crystal	symmetry	system	theory	mean atomic volume [A^3/atom]	expt.
Ga1 In1 Se6 Y2	P-6m2	under 2 GPa	PET-OMat-S (machine-learned potential)	27	-
N3 Nb1 Ta1 Ti1	Imm2	uniaxial strain ∥ [010]: -0.5%	PET-MAD-S 1.6 (machine-learned potential)	10	-
Ti4C3N	Pm-3m	-1.5% uniaxial strain along [001]	GFN1-xTB (tight binding)	10	-
Cs2 F6 Hf1	P-3m1	-	LDA	18	volume = 19.65 Å³/atom (diffraction)
MgLu4Pd2Zn	R-3m	+1.2% biaxial strain in the (0001) plane	GGA-PBE	22	-
Mg3Sb2	P-3m1	-	SevenNet-l3i5+D3(BJ) (machine-learned potential)	25	volume = 26.18 Å³/atom (diffraction)
Ga1 N2 O1 P1	Cm	(001) biaxial strain, ε = -3%	GGA-PBEsol	11	-
Ge4 Si1 Sn1	Imm2	(001) biaxial strain, ε = -2%	SevenNet-l3i5 (machine-learned potential)	24	-
gamma-Si$_3$N$_4$	Fd-3m	under 20 GPa	PET-MAD-S 1.6 (machine-learned potential)	8	Si3N4 (P63/m) at ambient pressure: volume = 10.39 Å³/atom (150 K, diffraction)
C4 Hf3 Ti3	P3m1	-	MACE-MPA-0 (machine-learned potential)	14	-
Al7 As4 P3	C2	(001) biaxial strain, ε = +1%	GGA-PBE	23	-
Al1 La1 O6 Pb1 Ti1	P4/nmm	-	r²SCAN	12	-